compound & symmetry & system & experimental value & theory & result \\
\hline
AlB2-type vanadium diboride & P6/mmm & - & volume 7.82 Å³/atom (diffraction) & BLYP & volume 8.2 Å³/atom \\
cubic TiSnBa$_{2}$O$_{6}$ & Fm$\bar{3}$m & - & - & rSCAN & formation energy -2.99 eV/atom \\
D03 GaFe$_{3}$ & - & constrained to the Fe$_{3}$Si lattice & - & DFT (PBE) & lowest optical phonon at the zone centre (negative if imaginary) 236.1 cm⁻¹ \\
rhombohedral ScGaCl$_{6}$ & R3 & - & - & PET-OMat-S+D3(BJ) (machine-learned potential) & bulk modulus 17 GPa \\
CeNiSn & Pnma & started as Pna21 & - & DFT (PBEsol) & energy relative to the P63/mmc structure -63.27 meV/atom \\
L12 Al$_{3}$Lu & - & - & - & MS2 & density of states within about 0.2 eV of the Fermi level 0.311 states/eV per atom \\
HfSeTe & - & 2D form & - & hybrid DFT (HSE06) & electron affinity 4.61 eV \\
tetragonal HfTiO$_{4}$ (hafnium titanate) & I$\bar{4}$m2 & uniaxial strain ∥ [001]: -1% & - & DFT (PBE) & energy relative to the unstrained cell 0.603 meV/atom; uniaxial stress, positive in tension -1.291 GPa \\